Simulation summary

We ran r²SCAN+U+rVV10 on CuPtCl4 [C2/c] and found that its volume is 23.1 Å³ per atom.
When potassium astatide [Fm-3m] is calculated with r²SCAN+rVV10, the volume is 46.3 Å³ per atom.
When FrRbAt2O6 [Pm] is calculated with r²SCAN, the volume is 19.1 Å³ per atom.
When La4BiSbAs2 [P2/m] is calculated with r²SCAN+rVV10, the volume is 32.4 Å³ per atom.
When K2Cu2CrTe4 [C2/m] is calculated with r²SCAN+rVV10, the volume is 26.6 Å³ per atom.
When ScRhPo [F-43m] is calculated with r²SCAN, the volume is 22.1 Å³ per atom.
When Rb3BeCl5 [I4/mcm] is calculated with r²SCAN+rVV10, the volume is 27.8 Å³ per atom.
When ScPdZn3 [Pm-3m] is calculated with r²SCAN, the volume is 16.1 Å³ per atom.
When CaIrAs [I41md] is calculated with r²SCAN, the volume is 21.0 Å³ per atom.
We ran r²SCAN on CaZrAl4 [F-43m] and found that its volume is 19.1 Å³ per atom.
When CrZr6I12 [R-3] is calculated with r²SCAN+rVV10, the volume is 34.0 Å³ per atom.
When Rb3Ce2CdS6 [C2/m] is calculated with r²SCAN+rVV10, the volume is 27.8 Å³ per atom.
When Mg4Pd2CuAg [R-3m] is calculated with r²SCAN, the volume is 16.2 Å³ per atom.
When calcium metasilicate [C2/m] is calculated with r²SCAN, the volume is 12.1 Å³ per atom. When CaSiO3 (P-1) is measured, the volume is 13.26 Å³/atom (diffraction).
When La2Rh4AlGe3 [P-4m2] is calculated with r²SCAN, the volume is 18.6 Å³ per atom.
We ran r²SCAN on CsNa4Cu3F12 [Im-3] and found that its volume is 13.5 Å³ per atom.